{"formula": "sulfur", "sg": "Cmme", "xc": "PET-OMat-S+D3(BJ) (machine-learned potential)", "remark": "doubtful: it relaxed to a cell whose proportions differ from the given one's by over 8%", "volume per atom [Å³ per atom]": 23, "experimental value": "S (Fddd): volume = 25.78 Å³/atom (diffraction)"}
{"formula": "Mg3PdZn2", "sg": "P4/mmm", "xc": "WC", "bulk resistivity × MFP, c direction [10⁻¹⁶ Ω m²]": 11.84}
{"formula": "PtAu3", "sg": "C2/m", "case": "ε_biax = +2.4% in the (001) plane", "xc": "HSE06", "mean Fermi speed [10⁵ m/s]": 10.02, "strain energy [meV/atom]": 5.552, "average in-plane stress (tensile positive) [GPa]": 2.240}
{"formula": "HfCo3", "sg": "Pm-3m", "xc": "SCAN", "magnetization M [μ_B/atom]": 0.7, "experimental value": "HfCo3 (C15, Fd-3m): saturation moment per atom = 0.09 μB"}
{"formula": "Mo5Ru3", "sg": "P4/mmm", "case": "cell parameters taken from Ta5Ru3", "xc": "HSEsol", "density of electronic states g(E) within roughly 0.2 eV on either side of the Fermi level [states/eV per atom]": 0.865}
{"formula": "TaNb2Si2", "sg": "P4/mbm", "xc": "r²SCAN", "lattice constant a [angstrom]": 6.708, "unit cell dimension c [angstrom]": 3.504, "crystal density [g/cm^3]": 8.907, "avg. NN distance rNN [angstrom]": 2.531}
{"formula": "CoCu2In2", "sg": "P3m1", "case": "under an applied pressure of 16 GPa", "xc": "PBEsol", "density of electronic states g(E) within roughly 0.2 eV on either side of the Fermi level [states/eV per atom]": 0.660, "maximum site-projected spin moment [μ_B]": 0.000}
{"formula": "zinc-blende Si0.5Ge0.5", "sg": "F-43m", "case": "ε_biax = +1.2% in the (111) plane", "xc": "PET-OMAD-S (machine-learned potential)", "volume per atom [Å³ per atom]": 22}
{"formula": "strontium gallate", "sg": "Fd-3m", "xc": "MACE-MPA-0 (machine-learned potential)", "Voigt–Reuss–Hill shear modulus [GPa]": 28.90, "Young's modulus (Voigt–Reuss–Hill average) [GPa]": 80.38, "elastic stiffness c11 [GPa]": 133.1, "elastic stiffness c12 [GPa]": 117.2, "elastic stiffness c44 [GPa]": 63.09, "Poisson's ratio (Hill)": 0.391}
{"formula": "magnesium nitride", "sg": "P6_3/mmc", "xc": "r2SCAN+D3(BJ)", "lowest ω_opt(Γ) (< 0 if imaginary) [cm-1]": 143.8, "⟨ε∞⟩": 4.886, "directionally averaged long-wavelength refractive index": 2.211, "experimental value": "Mg3N2 (Ia-3): refractive index = 2.3 (film, at 886 nm, spectroscopic ellipsometry)"}
{"formula": "ordered Sc0.5In0.25Ga0.25N", "sg": "R-3m", "xc": "PBEsol", "elastic-constant Debye temperature TD [K]": 597.9}
{"formula": "In3SiCN3", "sg": "Pm", "xc": "PET-OMat-S (machine-learned potential)", "bulk elastic modulus [GPa]": 134}
{"formula": "ordered Zr0.5Hf0.5Zn2", "sg": "F-43m", "case": "cell parameters taken from ZrTiZn4", "xc": "r2SCAN+rVV10", "density of electronic states g(E) within roughly 0.2 eV on either side of the Fermi level [states/eV per atom]": 1.129}
{"formula": "α-germanium telluride", "sg": "R3m", "xc": "r²SCAN", "volume per atom [Å³ per atom]": 28, "experimental value": "GeTe (Fm-3m): volume = 26.81 Å³/atom (diffraction)"}
{"formula": "WNi2Al", "sg": "P4/mmm", "xc": "MACE-MPA-0 (machine-learned potential)", "ΔEf [eV per atom]": -0.3}
{"formula": "Pd3TeS5", "sg": "Cm", "xc": "rVV10", "theoretical bandgap [eV]": 0.0}
{"formula": "ordered Sc0.8Al0.2N", "sg": "Immm", "xc": "OFR2", "remark": "doubtful", "CBM effective mass [m₀]": 0.27}
{"formula": "PbHg3TeSe3", "sg": "Cm", "xc": "r2SCANh", "theoretical bandgap [eV]": 1.5}
{"formula": "PbBi2S4", "sg": "R-3m", "xc": "LDA", "lowest ω_opt(Γ) (< 0 if imaginary) [cm-1]": 36.53}
{"formula": "AlPSnS", "sg": "P3m1", "xc": "rVV10", "elastic stiffness c13 [GPa]": 17.02, "elastic stiffness c33 [GPa]": 33.65, "elastic stiffness c44 [GPa]": 12.29, "Poisson's ratio (Hill)": 0.256}
{"formula": "Ta2WRu", "sg": "F-43m", "xc": "HSE06", "ΔEf [eV per atom]": -0.1}
{"formula": "SiSSe", "sg": "Ima2", "case": "at 2 GPa", "xc": "evGW@r2SCAN", "theoretical direct band gap [eV]": 4.558}
{"formula": "ordered Si0.5Sn0.5", "sg": "P6_3mc", "xc": "DSH", "theoretical direct band gap [eV]": 0.913}
{"formula": "ZnHgTe2", "sg": "Pmn21", "case": "at 1 GPa", "xc": "PBEsol", "remark": "doubtful: the gap is so narrow that the bands may be crossed or inverted", "theoretical bandgap [eV]": 0.1}
{"formula": "Ni3Ga2Zn", "sg": "P-3m1", "xc": "LDA", "density of electronic states g(E) within roughly 0.2 eV on either side of the Fermi level [states/eV per atom]": 0.471}
{"formula": "strontium bromide", "sg": "Fm-3m", "case": "cell parameters taken from BaBr2", "xc": "revPBE0", "theoretical direct band gap [eV]": 6.104}
{"formula": "magnesium carbonate", "sg": "P321", "case": "under uniaxial strain of +2% in the [0001] direction, other dimensions fixed", "xc": "B1WC", "theoretical bandgap [eV]": 6.5}
{"formula": "CsBaSb", "sg": "P4/nmm", "xc": "HLE16", "remark": "doubtful", "direction-averaged hole mass mh (harmonic mean) [m₀]": 1.848}
{"formula": "K5CuSb2", "sg": "R-3m", "xc": "PBEsol", "volume per atom [Å³ per atom]": 35}
{"formula": "Mg3Y3ZnSi2", "sg": "P-62m", "xc": "r²SCAN", "ab-plane electron-phonon resistivity at 300 K [μΩ-cm]": 69.49, "phonon-limited resistivity along the c axis at 300 K [μΩ-cm]": 63.77, "λ": 0.334, "electron mean free path at 300 K [nm]": 4.749}
{"formula": "AuSb", "sg": "P2_1/m", "xc": "HSE06", "density of electronic states g(E) within roughly 0.2 eV on either side of the Fermi level [states/eV per atom]": 0.379, "mean Fermi speed [10⁵ m/s]": 11.30}
{"formula": "Cs2LiRhBr6", "sg": "P-3m1", "xc": "PET-OMAD-S (machine-learned potential)", "ΔEf [eV per atom]": -1.4}